Computed values

compound, symmetry, case, measured, method, remark, result
GeSi3O8, P-4, "neutral Si vacancy (site 1 of 2), 24-atom cell", -, GGA-PBEsol, -, average outward displacement of the defect's nearest neighbors -0.190 Å; maximum atomic displacement in the host lattice 0.547 Å
Al5N2P2As, R3m, "(11-20) surface, 7.1 Å film", -, GGA-PBEsol, -, calculated Eg (direct) 1.375 eV
Janus SnSSe, P3m1, "nanosheet, 3-layer stack", -, PBE+D3, doubtful, E_vac − E_VBM 6.29 eV
Ru, -, "(10-10) face, slab thickness = 7.0 Å", -, GGA-PBE, -, electronic density of states near the Fermi level (within about 0.2 eV) 1.382 states/eV per atom
Sb2Se3, Pnma, -, smallest direct gap = 1.22 eV, HSE06@PBE, -, calculated Eg (direct) 1.242 eV
GaAl3B2N6, Cm, "neutral V_B (site 2 of 2), 36-atom cell, chemical potentials of the pure elements", -, GGA-PBEsol, -, formation energy E_f 7.04 eV
AlCu, C2/m, "(001) face, slab thickness = 21.6 Å", -, GGA-PBE, -, surface energy 1.01 J/m²
VAu4, I4/m, "(110) face, slab thickness = 4.6 Å", -, GGA-PBE, -, electronic density of states near the Fermi level (within about 0.2 eV) 0.793 states/eV per atom; spin polarization near EF 61.75 %; largest single-site spin moment (m_max) 2.073 μ_B
NbTi3C2Si2, Pmm2, -, -, GGA-PBEsol, -, electronic density of states near the Fermi level (within about 0.4 eV) 0.648 states/eV per atom
β-Ge3N4, -, "vanadium dopant on a Ge site, site fraction 1/12", -, GGA-PBE, -, a-axis lattice constant 8.183 Å; lattice parameter c 3.135 Å; mean distance between the dopant and its 4 nearest neighbours 1.869 Å; ΔV/V (per-atom volumes) 0.642 %
Y2GaInN4, R-3m, "neutral V_In, 32 atoms per supercell", -, r²SCAN+D3(BJ), "doubtful: the moment doesn't fit the electron count, so bands are partly filled on this k-mesh", net spin magnetic moment per cell 2.811 μ_B; largest single-site spin moment (m_max) 0.292 μ_B
Cd4SeS3, P-43m, -, -, Stillinger-Weber (force field), -, mean atomic volume 25.5 A^3/atom
WMoO6, Pmn21, "nanosheet, 1L", -, r²SCAN+rVV10, -, ΔEf -2.12 eV per atom
LiNiO2, C2/m, -, -, GGA-PBEsol, -, electronic density of states near the Fermi level (within about 0.2 eV) 0.361 states/eV per atom; Fermi velocity averaged over the Fermi surface 1.542 10⁵ m/s; spin polarization near EF 99.11 %; largest single-site spin moment (m_max) 0.709 μ_B
Sn2SiGe3, P3m1, "Ga_Sn (site 2 of 2), site fraction 1/8", -, PET-OMat-S (machine-learned potential), -, substitution energy -0.14 eV
Ru2Pt, C2/m, "(110) face, slab thickness = 10.4 Å", -, r²SCAN, -, electronic density of states near the Fermi level (within about 0.2 eV) 1.300 states/eV per atom
Ti3CN2, P-3m1, "(10-10) face, slab thickness = 7.8 Å", -, PET-OMat-S (machine-learned potential), -, surface energy 2.99 J/m²
AgTcO4, I41/a, "(001) face, slab thickness = 11.1 Å", -, GGA-PBE, -, electron affinity χ 5.80 eV
TaAsBr, R3m, "nanosheet, 4-layer stack", -, PBE+D3(BJ), -, cleavage energy 0.66 J/m²
rock-salt NiH, -, "(001) face, slab thickness = 9.3 Å", -, GGA-PBEsol, doubtful, electronic density of states near the Fermi level (within about 0.2 eV) 0.506 states/eV per atom
ε-InSe, P-6m2, "nanosheet, 2-layer stack", "InSe (layered, R3m): electron affinity = 4.45 eV (few layers)", r²SCAN+rVV10, -, electron affinity χ 4.51 eV
CuPt-type InAlP2, -, "(11-20) face, slab thickness = 10.0 Å", -, GGA-PBE, -, E_vac − E_VBM 5.45 eV
ZrSSe, P3m1, "nanosheet, 3-layer stack", "ZrSSe (P-3m1): band gap = 1.46 eV (single crystal, n-type, approximate)", rev-vdW-DF2, -, calculated E_gap 0.44 eV
Y2ZnSe4, Fd-3m, -, -, GGA-PBE, -, bulk modulus 55 GPa